crystal	space group	case	method	remark	result	expt.
Nb2TaGe6	C222, no. 21	-	DFT (PBEsol)	-	E_f -0.42 eV/atom	-
HfSiC2	P3m1, no. 156	-	DFT (PBE)	-	unit cell dimension a 3.325 Å; lattice parameter c 11.15 Å; mass per unit volume 7.176 g/cm^3; mean nearest-neighbour (NN) spacing 1.996 Å; minimum atomic pair distance r_min 1.892 Å	-
WS2	P6_3/mmc, no. 194	2D slab, layer count 1	DFT (PBE)	-	calculated band-gap energy 1.92 eV	WS2 (tetralayer, P63/mmc): optical gap = 1.49 eV (few layers, 4 layers, 300 K, photoluminescence)
SnS	Pnma	-	HSE06@PBE	-	calculated minimum direct band gap 1.284 eV	smallest direct gap = 1.39 eV (alpha-SnS, orthorhombic Pnma, single crystal, 27 K, spectroscopic ellipsometry)
TlAgTiMg	-	(110)-oriented film, thickness ~10 Å, Pb replacing the outermost Tl atoms	DFT (PBE)	-	degree of spin polarisation around EF -5.10 %; largest single-site spin moment (m_max) 0.733 Bohr magnetons	-
Al12NbTaTi2	Pmmm, no. 47	neutral titanium vacancy (V_Ti), cell size N_atoms = 32	DFT-LDA	-	D(E) averaged from about 0.4 eV below to about 0.4 eV above EF 0.335 states/eV per atom	-
ZrGe (10-10)	P6_3/mmc, no. 194	6.6 Å slab	DFT (PBEsol)	doubtful	D(E) averaged from about 0.2 eV below to about 0.2 eV above EF 0.378 states/eV per atom	-
D022-TiGa3	I4/mmm	(100) surface, 9.5 Å film	DFT (PBE)	-	WF 4.36 eV	-
PdK2C2	P-3m1, no. 164	-	DFT (PBE)	-	atomic volume 24.4 Å³ per atom	-
Li5In4	P-3m1	-	PET-OMAD-S (machine-learned potential)	-	E_f -0.33 eV/atom	-
NbTaTi6Si8	Cmmm, no. 65	-	PET-OMAD-S (machine-learned potential)	-	atomic volume 14.6 Å³ per atom	-
WTaS4	-	2D slab	RPBE	-	D(E) averaged from about 0.4 eV below to about 0.4 eV above EF 0.405 states/eV per atom	-
W3S4Se2	Cm, no. 8	2D slab, 2-layer slab	PBE+D3(BJ)	-	cleavage energy 0.60 J/m²	-
PdPtFe2 (1 1 0)	Pmmm, no. 47	4.3 Å slab	DFT (PBEsol)	-	D(E) averaged from about 0.2 eV below to about 0.2 eV above EF 0.927 states/eV per atom; degree of spin polarisation around EF -58.71 %; largest single-site spin moment (m_max) 3.013 Bohr magnetons	-
Si2CGe	P3m1	(11-20) surface, 8.7 Å film	PET-OMAD-S (machine-learned potential)	-	surface energy γ 0.50 J/m²	-
NiTi2	Fm-3m	(111) surface, 13.5 Å film	MACE-MPA-0 (machine-learned potential)	-	surface energy γ 1.39 J/m²	-
Al3Cu	P4/mmm, no. 123	indium incorporated on the aluminum sublattice (In_Al) (next to 12 Al), 1/24 substitution	r²SCAN+SOC	-	D(E) averaged from about 0.4 eV below to about 0.4 eV above EF 0.323 states/eV per atom	-
CuO (1 0 1)	P4_2/mmc, no. 131	10.1 Å slab	DFT (PBEsol)	-	mean nearest-neighbour (NN) spacing 1.884 Å; separation of the film's two opposite outermost atomic planes 8.659 Å; minimum atomic pair distance r_min 1.833 Å	-
TiSiC2	P3m1, no. 156	-	DFT (PBEsol)	-	unit cell dimension a 3.246 Å; lattice parameter c 5.053 Å	-
GeSiO4	P21/c	(010) surface, 6.6 Å film	DFT (PBE)	-	VBM depth below vacuum 8.47 eV	-
IrRuO4	P-42_1m, no. 113	neutral ruthenium antisite on the iridium site (Ru_Ir), 24-atom supercell, elemental reference states	r2SCAN meta-GGA	doubtful	E_f -0.83 eV	-
TaN	P-62m, no. 189	boron incorporated on the nitrogen sublattice (B_N), 1/18 substitution	DFT (PBE)	doubtful: it includes the strain energy of another functional's geometry	ΔE_sub 2.57 eV	-
Cu4Ag2NiCo	P4/nmm, no. 129	-	DFT (PBEsol)	-	E_f 0.22 eV/atom	-
SnCu3 (1 0 0)	Pmmn, no. 59	6.5 Å slab	DFT (PBE)	-	WF 4.53 eV	-
Ge-III	-	neutral interstitial hydrogen atom (H_i), 24-atom supercell, elemental reference states	r2SCAN meta-GGA	doubtful: it includes the strain energy of another functional's geometry	E_f 1.01 eV	-
VZrHfN3 (11-20)	P3m1, no. 156	7.9 Å slab	DFT (PBE)	doubtful	D(E) averaged from about 0.2 eV below to about 0.2 eV above EF 0.592 states/eV per atom	-
Ga2PAs (1 0 0)	Pmn2_1, no. 31	3.9 Å slab	revPBE+D3	-	calculated band-gap energy 1.81 eV	bulk Ga2PAs (alloy, F-43m): band gap = 2.0 eV (300 K)
LaTaO4	I-4m2	(100) surface, 4.0 Å film	r2SCAN meta-GGA	-	surface energy γ 0.52 J/m²	-
ZnHg4CdSe6 (0 1 0)	Cm, no. 8	6.4 Å slab	DFT (PBEsol)	-	VBM depth below vacuum 5.45 eV	-
BN	Cmc2_1, no. 36	silicon incorporated on the nitrogen sublattice (Si_N), (11-20)-oriented, in-plane biaxial strain of +1%, 1 of 16 sites doped	DFT (PBEsol)	-	net magnetic moment of the simulation cell (spin only) 1 Bohr magnetons; largest single-site spin moment (m_max) 0.193 Bohr magnetons	-
NbTaO5	P1, no. 1	titanium incorporated on the niobium sublattice (Ti_Nb), 1/4 substitution	DFT (PBE)	doubtful: the moment doesn't fit the electron count, so bands are partly filled on this k-mesh	net magnetic moment of the simulation cell (spin only) 0.515 Bohr magnetons; largest single-site spin moment (m_max) 0.067 Bohr magnetons	-
GeTiSn2O8	R3m, no. 160	-	AM05	doubtful: it includes the strain energy of another functional's geometry	enthalpy of mixing ΔH_mix from the R3m end members GeTi3O8 and GeSn3O8 -17.97 meV per atom	-